Simulation summary

* BaWF₆ (Fm-3m, cubic), under uniaxial strain of -2% in the [001] direction: PBEsol elastic strain energy 3.493 meV per atom, uniaxial stress (tension positive) -2.661 GPa
* γ-Ge3N4 (Fd-3m), at 2.5 GPa: PBEsol average volume per atom 9.9 Å³/atom
* r-BN, +0.75% isotropic strain within the (0001) plane: GFN1-xTB (tight binding) average volume per atom 9.4 Å³/atom [measured: unstrained BN (F-43m): volume = 5.91 Å³/atom (diffraction)]
* AuGeAs (C2, monoclinic): PBEsol highest phonon frequency at q = 0 for the cell used in the calculation 260.1 cm^-1
* Ni₄PtAl₅ (P4/mmm, tetragonal): HSE06 (remark: without LO-TO splitting) highest-frequency Γ mode without LO–TO splitting 368 cm^-1
* Al3P2As (C222): PBEsol+D3 average electron effective mass 0.29 mₑ
* BaSbAsBi (Cm, monoclinic): r2SCAN highest phonon frequency at q = 0 for the cell used in the calculation 198.6 cm^-1, ΔE_mix vs. C2/m BaAs₂Bi and C2/m BaSb₂Bi 6.509 meV per atom
* Ti₃Ru (Cmcm, orthorhombic): HSE06 bulk modulus B0 161 GPa